Calculations on the SnCu$_{3}$(001) surface (Cmcm, No. 63) with r²SCAN yield a vacuum work function of 4.66 eV.

With r²SCAN, we obtain for the Ni$_{3}$CaGeO$_{8}$(0001) surface (R$\bar{3}$m, No. 166) a vacuum work function of 2.91 eV.

With r²SCAN, we obtain for the (021) surface of MnCoAl (Cmcm) a vacuum work function of 3.86 eV.

Calculations on the SnSe$_{2}$(211) surface (Pa$\bar{3}$, No. 205) with r2SCAN+rVV10 yield a vacuum work function of 4.82 eV. Measurements on SnSe2 (1T (CdI2-type), P-3m1) find a work function of 5.35 eV (film, (001) face, UPS).

Calculations on the Pd$_{13}$S$_{2}$(023) surface (P$\bar{1}$, No. 2) with r²SCAN yield a vacuum work function of 5.17 eV.

With r²SCAN, we obtain for the CoGe(001) surface (P2$_{1}$/c, No. 14) a vacuum work function of 4.50 eV.

Calculations on the Mn$_{3}$V$_{3}$C$_{4}$(201) surface (C2/m, No. 12) with r²SCAN yield a vacuum work function of 4.29 eV.

With r²SCAN, we obtain for the CrAs(10$\bar{1}$0) surface (P6$_{3}$/mmc, No. 194) a vacuum work function of 5.29 eV.

With r²SCAN, we obtain for the NiFe$_{2}$(012) surface (Pnma, No. 62) a vacuum work function of 4.56 eV.

Calculations on the (013) surface of Ni4Pd (Immm) with r2SCAN+rVV10 yield a vacuum work function of 4.72 eV.

With r²SCAN, we obtain for the AgNi$_{4}$Zr(100) surface (F$\bar{4}$3m, No. 216) (spin-unpolarized) a vacuum work function of 4.64 eV.

With r²SCAN, we obtain for the Mn$_{2}$MoC(121) surface (Pnma, No. 62) a vacuum work function of 4.22 eV.